Simulation summary

HfSiC2 (No. 115) by DFT (r2SCAN) => cell length a 3.300 Å, length of lattice vector c 4.792 Å, mass per unit volume 7.337 g/cm3, mean nearest-neighbour (NN) spacing 1.996 Å, min. Si–1NN distance 1.949 Å, maximum first-shell bond length around silicon 1.949 Å
InAl2P2Sb (No. 119) by DFT-PBEsol => cell length a 4.122 Å, length of lattice vector c 17.52 Å, mass per unit volume 3.934 g/cm3, mean nearest-neighbour (NN) spacing 2.472 Å
defect chalcopyrite cadmium indium telluride by DFT-PBEsol => cell length a 6.236 Å, length of lattice vector c 12.42 Å, mass per unit volume 5.861 g/cm3, mean nearest-neighbour (NN) spacing 2.809 Å; vs experimental value: a = 6.2 Å, density 5.88 g/cm³ (tetragonal)
rock-salt scandium phosphide by DFT-PBEsol => cell length a 5.250 Å, mass per unit volume 3.486 g/cm3, mean nearest-neighbour (NN) spacing 2.625 Å; vs experimental value: a = 5.312 Å (NaCl type), density 3.364 g/cm³ (X-ray)
MgBe2N2 (No. 164), ε_[0001] = +1%, uniaxial by DFT-PBEsol => cell length a 2.945 Å, length of lattice vector c 5.131 Å, mass per unit volume 3.030 g/cm3, mean nearest-neighbour (NN) spacing 1.857 Å, min. Be–1NN distance 1.767 Å, maximum first-shell bond length around beryllium 1.808 Å; vs experimental value: unstrained MgBe2N2 (P-3m1): a = 2.955, c = 5.088 Å (diffraction)
CdSe (cadmium selenide) (No. 36) by DFT-PBEsol => cell length a 4.310 Å, unit-cell parameter b 7.459 Å, length of lattice vector c 7.031 Å, mass per unit volume 5.624 g/cm3, mean nearest-neighbour (NN) spacing 2.636 Å, average distance from Cd to its 4 nearest neighbors 2.638 Å; vs experimental value: CdSe (hexagonal, P63mc): density 5684 kg/m³ (single crystal, 298 K)
Zr2Ag (No. 139) by DFT-PBEsol => cell length a 3.217 Å, length of lattice vector c 11.92 Å, mass per unit volume 7.812 g/cm3, mean nearest-neighbour (NN) spacing 2.988 Å, min. Ag–1NN distance 2.988 Å, maximum first-shell bond length around silver 3.217 Å; vs experimental value: a = 3.246, c = 12.004 Å (X-ray powder diffraction)
epsilon-TiH2 (I4/mmm), at 9 GPa by DFT-PBEsol => cell length a 3.138 Å, length of lattice vector c 4.015 Å, mass per unit volume 4.191 g/cm3, mean nearest-neighbour (NN) spacing 1.863 Å, min. H–1NN distance 1.863 Å, maximum first-shell bond length around hydrogen 2.219 Å; vs experimental value: TiH2 (tetragonal, I4/mmm) at ambient pressure: density 3.9 g/cm³; TiH2 (ε, face-centred tetragonal, I4/mmm) at ambient pressure: a = 4.44 Å (face-centred tetragonal cell, cathodically formed hydride layer)
GaBP2 (P-4m2), at 1.5 GPa by DFT-PBEsol => cell length a 3.457 Å, length of lattice vector c 5.114 Å, mass per unit volume 3.872 g/cm3, mean nearest-neighbour (NN) spacing 2.094 Å, min. B–1NN distance 2.032 Å, maximum first-shell bond length around boron 2.032 Å
α-magnesium hydride, under 7.5 GPa pressure by DFT-PBEsol => cell length a 4.258 Å, length of lattice vector c 2.940 Å, mass per unit volume 1.640 g/cm3, mean nearest-neighbour (NN) spacing 1.837 Å, min. Mg–1NN distance 1.837 Å, maximum first-shell bond length around magnesium 1.881 Å; vs experimental value: MgH2 (tetragonal, P42/mnm) at ambient pressure: density 1.45 g/cm³ (298 K); MgH2 (α, rutile, P42/mnm) at ambient pressure: a = 4.501, c = 3.01 Å
half-Heusler hafnium nickel tin (No. 216) by DFT-PBEsol => cell length a 6.034 Å, mass per unit volume 10.76 g/cm3, mean nearest-neighbour (NN) spacing 2.613 Å; vs experimental value: a = 6.08 Å (half-Heusler, synchrotron powder XRD), density 10.5 g/cm³ (AgAsMg type, powder, X-ray density)
antiperovskite K3OI, under 2 GPa pressure by DFT-PBEsol => cell length a 5.132 Å, mass per unit volume 3.197 g/cm3, mean nearest-neighbour (NN) spacing 2.779 Å, min. I–1NN distance 3.629 Å, maximum first-shell bond length around iodine 3.629 Å, relative change in volume ΔV/V0 -7.566 %; vs experimental value: K3OI (Pm-3m) at ambient pressure: a = 5.283 Å (diffraction structure determination)
carobbiite (potassium fluoride), under 10 GPa pressure by DFT-PBEsol => cell length a 4.975 Å, mass per unit volume 3.133 g/cm3, mean nearest-neighbour (NN) spacing 2.488 Å, min. K–1NN distance 2.488 Å, maximum first-shell bond length around potassium 2.488 Å, relative change in volume ΔV/V0 -16.91 %; vs experimental value: KF (Fm-3m) at ambient pressure: a = 5.347 Å (298 K), density 2.49 g/cm³ (293 K)
B1 lanthanum phosphide by DFT-PBEsol => cell length a 5.978 Å, mass per unit volume 5.281 g/cm3, mean nearest-neighbour (NN) spacing 2.989 Å, min. La–1NN distance 2.989 Å, maximum first-shell bond length around lanthanum 2.989 Å; vs experimental value: a = 6.025 Å (X-ray diffraction), density 5.157 g/cm³ (X-ray)
K2PtBr4 (potassium tetrabromoplatinate) (No. 123), -1% (001) biaxial strain by DFT (r2SCAN) => cell length a 7.333 Å, length of lattice vector c 4.362 Å, mass per unit volume 4.198 g/cm3, mean nearest-neighbour (NN) spacing 2.720 Å, min. K–1NN distance 3.391 Å, maximum first-shell bond length around potassium 3.391 Å; vs experimental value: unstrained K2PtBr4 (P4/mmm): a = 7.35, c = 4.326 Å (cell quoted from ICSD 6063)
rutile SnO2 (P42/mnm), at 3 GPa by DFT-PBEsol => cell length a 4.743 Å, length of lattice vector c 3.208 Å, mass per unit volume 6.936 g/cm3, mean nearest-neighbour (NN) spacing 2.053 Å, min. O–1NN distance 2.053 Å, maximum first-shell bond length around oxygen 2.065 Å; vs experimental value: SnO2 (cassiterite, P42/mnm) at ambient pressure: density 6.99 g/cm³ (pure material); SnO2 (rutile, P42/mnm) at ambient pressure: a = 4.738, c = 3.188 Å (299 K, X-ray diffraction)
GaAlBAs3 (No. 156), +1% (11-20) biaxial strain by DFT-PBEsol => cell length a 3.818 Å, length of lattice vector c 9.571 Å, mass per unit volume 4.602 g/cm3, mean nearest-neighbour (NN) spacing 2.272 Å, min. Al–1NN distance 2.397 Å, maximum first-shell bond length around aluminum 2.461 Å
GaAl2PAs2 (No. 156) by DFT-PBEsol => cell length a 3.964 Å, length of lattice vector c 9.703 Å, mass per unit volume 3.830 g/cm3, mean nearest-neighbour (NN) spacing 2.411 Å
SiGe (No. 164), ε_[0001] = +1.2%, uniaxial by DFT (r2SCAN) => cell length a 3.901 Å, length of lattice vector c 6.537 Å, mass per unit volume 3.883 g/cm3, mean nearest-neighbour (NN) spacing 2.403 Å, min. Ge–1NN distance 2.424 Å, maximum first-shell bond length around germanium 2.433 Å
rock-salt BaS (Fm-3m) by DFT (r2SCAN) => cell length a 6.422 Å, mass per unit volume 4.248 g/cm3, mean nearest-neighbour (NN) spacing 3.211 Å, min. S–1NN distance 3.211 Å, maximum first-shell bond length around sulfur 3.211 Å; vs experimental value: a = 6.386 Å (powder, XRD), density 4.25 g/cm³
Al2AsSb (P-4m2), -1.2% uniaxial strain along [001] by DFT-PBEsol => cell length a 4.207 Å, length of lattice vector c 5.855 Å, mass per unit volume 4.017 g/cm3, mean nearest-neighbour (NN) spacing 2.532 Å, min. As–1NN distance 2.499 Å, maximum first-shell bond length around arsenic 2.499 Å
B3 aluminium phosphide, ε_[111] = +1%, uniaxial by DFT-PBEsol => cell length a 5.479 Å, mass per unit volume 2.340 g/cm3, mean nearest-neighbour (NN) spacing 2.370 Å, min. Al–1NN distance 2.370 Å, maximum first-shell bond length around aluminum 2.380 Å, average lateral strain -0.214 %; vs experimental value: unstrained AlP (cubic, F-43m): density 2.4 g/cm³ (300 K); unstrained AlP (zincblende (B3), F-43m): a = 5.43 Å
rock-salt calcium sulphide (No. 225) by DFT-PBEsol => cell length a 5.639 Å, mass per unit volume 2.672 g/cm3, mean nearest-neighbour (NN) spacing 2.820 Å, average distance from Ca to its 6 nearest neighbors 2.820 Å; vs experimental value: a = 5.695 Å (powder, 298 K), density 2.61 g/cm³ (cubic, theoretical density)
alpha-quartz silicon dioxide by DFT-PBEsol => cell length a 4.958 Å, length of lattice vector c 5.453 Å, mass per unit volume 2.578 g/cm3, mean nearest-neighbour (NN) spacing 1.621 Å, shortest Si nearest-neighbor distance 1.621 Å; vs experimental value: a = 4.913 Å (low quartz (α-quartz)), density 2.65 g/cm³ (β-quartz (low-temperature form, trigonal), 293 K)
zinc-blende GaAs (F-43m) by DFT-PBEsol => cell length a 5.690 Å, mass per unit volume 5.216 g/cm3, mean nearest-neighbour (NN) spacing 2.464 Å; vs experimental value: a = 5.653 Å (cubic zinc blende, XRD peak at bulk reference position), density 5.32 g/cm³ (semi-insulating)
BeO (P42/mnm) by DFT-PBEsol => cell length a 4.611 Å, length of lattice vector c 2.690 Å, mass per unit volume 2.905 g/cm3, mean nearest-neighbour (NN) spacing 1.618 Å, min. Be–1NN distance 1.618 Å, maximum first-shell bond length around beryllium 1.671 Å; vs experimental value: a = 4.75, c = 2.47 Å (diffraction), density 2.69 g/cm³ (rutile, high-temperature form, above about 2050 C)
Sc2GaN3 (I4/mmm) by DFT-PBEsol => cell length a 3.122 Å, length of lattice vector c 13.13 Å, mass per unit volume 5.233 g/cm3, mean nearest-neighbour (NN) spacing 2.151 Å
infinite-layer CaCuO2 by DFT-PBEsol => cell length a 3.817 Å, length of lattice vector c 3.150 Å, mass per unit volume 4.908 g/cm3, mean nearest-neighbour (NN) spacing 2.050 Å, min. Ca–1NN distance 2.474 Å, maximum first-shell bond length around calcium 2.474 Å; vs experimental value: a = 3.853, c = 3.177 Å (powder)
KLaS2 (potassium lanthanum sulfide) (No. 166) by DFT-PBEsol => cell length a 4.242 Å, length of lattice vector c 21.70 Å, mass per unit volume 3.567 g/cm3, mean nearest-neighbour (NN) spacing 2.966 Å, min. K–1NN distance 3.228 Å, maximum first-shell bond length around potassium 3.228 Å; vs experimental value: a = 4.265 Å (X-ray diffraction)
Cd2ZnS3 (No. 156) by DFT-PBEsol => cell length a 4.000 Å, length of lattice vector c 9.908 Å, mass per unit volume 4.674 g/cm3, mean nearest-neighbour (NN) spacing 2.421 Å
zinc-blende boron arsenide by DFT-PBEsol => cell length a 4.778 Å, mass per unit volume 5.221 g/cm3, mean nearest-neighbour (NN) spacing 2.069 Å, average distance from B to its 4 nearest neighbors 2.069 Å; vs experimental value: a = 4.777 Å, density 5.22 g/cm³
Ta2NbN3 (No. 187) by DFT-PBEsol => cell length a 2.929 Å, length of lattice vector c 8.605 Å, mass per unit volume 12.91 g/cm3, mean nearest-neighbour (NN) spacing 2.215 Å